Nd₁₀OSe₁₄ (I4₁/acd, no. 142) by PBE+D3 => formation energy from the elements -2.04 eV/atom
NaCl-type LaS by r2SCAN+D3 => formation energy from the elements -2.48 eV/atom; vs experiment: formation enthalpy -456 kJ/mol (298 K)
Co₂B (I4/mcm, no. 140) by optB86b-vdW => formation energy from the elements -0.24 eV/atom
CsInCl3 (I4/m) by rVV10 => formation energy from the elements -1.67 eV/atom
Ba4Ru3O10 (Cmce) by r2SCAN0 => formation energy from the elements -2.21 eV/atom
cubic CaTiO3 (Pm-3m) by rVV10 => formation energy from the elements -3.31 eV/atom; vs experiment: CaTiO3 (orthorhombic perovskite, Pnma): formation enthalpy -1660.6 kJ/mol (298 K)
pyrite-type PtSb₂ by PBE+D3 => formation energy from the elements -0.49 eV/atom; vs experiment: formation enthalpy -161 kJ/mol (at 298 K, by direct synthesis calorimetry)
stibiocolumbite (NbSbO₄) by r2SCAN0 => formation energy from the elements -2.31 eV/atom
CsCl-type AuEr by rVV10 => formation energy from the elements -0.89 eV/atom
Sn₃CdCs₂Se₈ (P2₁2₁2₁, no. 19) by PBEsol => formation energy from the elements -0.63 eV/atom
GaMo4S8 (F-43m) by HSEsol => formation energy from the elements -0.95 eV/atom
Mg3Al2Si3O12 (Ia-3d) by PBE+D3 => formation energy from the elements -2.91 eV/atom; vs experiment: formation enthalpy -6298 kJ/mol (pyrope, 298 K)
pyrite-type RhSe2 (Pa-3) by MS2 => formation energy from the elements -0.42 eV/atom
LaRu4Sb12 (Im-3) by BLYP => formation energy from the elements -0.22 eV/atom
orthorhombic PdS₂ (Pbca, no. 61) by r2SCAN0 => formation energy from the elements -0.45 eV/atom; vs experiment: formation enthalpy -81 kJ/mol, or -0.28 eV/atom (298 K, thermochemical tables)
rhombohedral B₄C by PBE => formation energy from the elements -0.03 eV/atom; vs experiment: formation enthalpy -71 kJ/mol (298 K)
orthorhombic ZnGeN₂ (Pna2₁, no. 33) by PBE => formation energy from the elements -0.17 eV/atom
Sn₃Hf₅ (P6₃/mcm, no. 193) by r2SCAN, corrected for spin-orbit coupling => formation energy from the elements -0.43 eV/atom
D024 ZrPd3 (P63/mmc) by optB86b-vdW => formation energy from the elements -0.86 eV/atom; vs experiment: formation enthalpy -338 kJ/mol
spinel CdCr2Se4 (Fd-3m) by optB88-vdW => formation energy from the elements -0.57 eV/atom
Ca3Ga3TaSi2O14 (P321) by optB86b-vdW => formation energy from the elements -2.81 eV/atom
β-Ga₂O₃ (C2/m, no. 12) by r2SCAN+D3 => formation energy from the elements -2.12 eV/atom; vs experiment: formation enthalpy -1089 kJ/mol (298 K, Kubaschewski thermochemical tables)
L12 In₃Yb by r2SCAN+rVV10, corrected for spin-orbit coupling => formation energy from the elements -0.52 eV/atom
RbSb (P2₁2₁2₁, no. 19) by BLYP => formation energy from the elements -0.50 eV/atom; vs experiment: formation enthalpy -100 kJ/mol, or -0.5182 eV/atom (298.15 K, National Bureau of Standards selected value)